With r2SCAN+rVV10, we obtain for BaPd2P2 in I4/mmm a mass per unit volume of 6.61 g/cc, an energy of cohesion of 4.48 eV per atom and a N(E_F) of 0.622 per eV per atom.
With DD-r2SCANH with spin-orbit coupling, we obtain for rhombohedral Ba2PbWO6 in R-3 a calculated bandgap of 3.3 eV.
With r2SCAN, of the electrons alone, at long wavelengths, we obtain for trigonal Tl2SeO3 in P-3 a birefringence Δn of 0.036 and a refractive index n of 2.144.
Calculations on hexagonal TlBi2 in P6/mmm with r2SCAN yield a mean atomic volume of 32 Å^3/atom.
Calculations on orthorhombic SO2 in Aea2 (gap: G0W0) with the Bethe-Salpeter equation (on r2SCAN's bands) yield a Bethe-Salpeter binding energy E_b of the first singlet exciton of 3.408 eV, an energy offset ΔE of the lowest optically bright exciton from the lowest singlet state of 0.000 meV and a ΔE_ST of 1164.5 meV.
With r2SCAN+rVV10, we obtain for pyrite-type OsTe2 a net magnetic moment μ of 0.0 μB per atom.
With r2SCAN, we obtain for Li3Ge in Fm-3m a net magnetic moment μ of 0.0 μB per atom.
With PBEsol, we obtain for hexagonal TiRuB in P-62m a ρ(300 K) of 64 μΩ-cm.
Calculations on Cr2TeO6 in P42/mnm with r2SCAN+U yield a mean atomic volume of 10 Å^3/atom. When Cr2TeO6 (P42/mnm) is measured, the volume is 10.35 Å³/atom (diffraction).
Calculations on orthorhombic ordered Ga0.5Al0.5 in Cmc21 with r2SCAN yield a ρ(300 K) of 16 μΩ-cm.
With r2SCAN, we obtain for cubic Y2RuIn in Fm-3m a mean atomic volume of 23 Å^3/atom.
With r2SCAN, we obtain for orthorhombic Ag2BaSiTe4 in I222 a net magnetic moment μ of 0.0 μB per atom.
With r2SCAN, we obtain for hexagonal ordered Ba0.5Sr0.5Si2 in P6/mmm a mean atomic volume of 24 Å^3/atom.
Calculations on hexagonal AgCl in P63/mmc with r2SCAN+rVV10 yield a mass per unit volume of 5.66 g/cc, an energy relative to competing phases of 9 meV/atom and an energy of cohesion of 2.91 eV per atom. As measured, AgCl (Fm-3m) has a density of 5.56 g/cm³ (single crystal, 293 K) and a cohesive energy of 127 kcal/mol (six-coordinate structure).
With r2SCAN, we obtain for tetragonal Y2Au2Cd in P4/mbm a mass per unit volume of 9.73 g/cc, an energy relative to competing phases of 2 meV/atom, an energy of cohesion of 4.05 eV per atom and a N(E_F) of 0.79 per eV per atom.
With r2SCAN, we obtain for hexagonal ordered K0.5Na0.5 in P63/mmc an energy relative to competing phases of 17 meV/atom and a N(E_F) of 0.61 per eV per atom.
Calculations on tetragonal Ba2RhH4 in I4/mmm with r2SCAN+rVV10 (remark: the magnetic order is undecided) yield a maximum local moment m_max of 0.02 μB, a net magnetization of 0.03 T and a Fermi-level spin polarization magnitude of 39 %.
Calculations on hexagonal RaAu2 in P6/mmm with r2SCAN yield a solar absorptance of a flat surface of 53 %, a localized surface plasmon resonance quality factor −ε_1/ε_2 at 633 nm of 0.00, a reflectivity at 633 nm of 45 % and a light transmittance τ_v of a layer of thickness 10 nm under daylight illumination of 36 %.
With PBEsol, we obtain for cubic Li2AuSn in F-43m a ΔE_f of -0.6 eV per atom.
Calculations on rhombohedral Nb3Ir3As4 in R3m with r2SCAN yield a calculated bandgap of 0.2 eV.
Calculations on RbClF4 in I4/mcm with HSE06 yield a calculated direct band gap of 5.63 eV.
Calculations on hexagonal Lu2PtH2Se in P-6m2 with r2SCAN+D3 yield a net magnetic moment μ of 0.0 μB per atom.
Calculations on monoclinic B4P4N4Se3 in C2/m with HSE06 yield a calculated direct band gap of 2.99 eV.
Calculations on Nb2FeC in P63/mmc with r2SCAN yield a mean atomic volume of 14 Å^3/atom.